Ru<sub>3</sub>Al<sub>5</sub> (Amm2) by r²SCAN+SOC -> atomic volume 14.1 Å³/atom
Zn<sub>2</sub>STe (R3m), +2% biaxial strain in the (10-10) plane by Stillinger-Weber (force field) -> atomic volume 24.8 Å³/atom
Ge<sub>8</sub>S<sub>3</sub>SeTe<sub>4</sub> (R-3m) by PET-OMat-S (machine-learned potential) -> atomic volume 23.9 Å³/atom
MnNi (P-6m2) by GGA-PBEsol (remark: not the ground state; doubtful) -> atomic volume 10.3 Å³/atom; vs expt.: MnNi (P4/mmm): volume = 11.89 Å³/atom (diffraction)
TiSn3C4 (P3m1) by GGA-PBEsol -> atomic volume 15.2 Å³/atom
chalcopyrite MgSnAs<sub>2</sub> (I-42d) by r²SCAN -> atomic volume 27.6 Å³/atom
AgAuSn<sub>2</sub> (P4/mmm) by HSE -> atomic volume 21.9 Å³/atom
enargite Cu<sub>3</sub>AsS<sub>4</sub> by HSE12s -> atomic volume 18.6 Å³/atom; vs expt.: volume = 18.37 Å³/atom (diffraction)